First-principles data

## PbScPuO6 [P-31c]
r2SCAN+U results
average volume per atom: 15 A^3/atom

## LaPtGeO [P4/nmm]
r2SCAN meta-GGA results
average volume per atom: 19 A^3/atom

## CeCdP2O8 [I-4m2]
r2SCAN meta-GGA results
average volume per atom: 12 A^3/atom

## C13H13NO6 [P-1]
r2SCAN+rVV10 results
average volume per atom: 9 A^3/atom

## C12H8Cu2N4S3 [P2/c]
r2SCAN+rVV10 results
average volume per atom: 12 A^3/atom

## InMgLa2 [Pmmm]
r2SCAN meta-GGA results
average volume per atom: 31 A^3/atom

## MgS [P63/m]
r2SCAN+rVV10 results
average volume per atom: 27 A^3/atom
expt.: MgS (Fm-3m): volume = 17.61 Å³/atom (diffraction)

## Pt9V2Mg [P4/mmm]
r2SCAN meta-GGA results
average volume per atom: 15 A^3/atom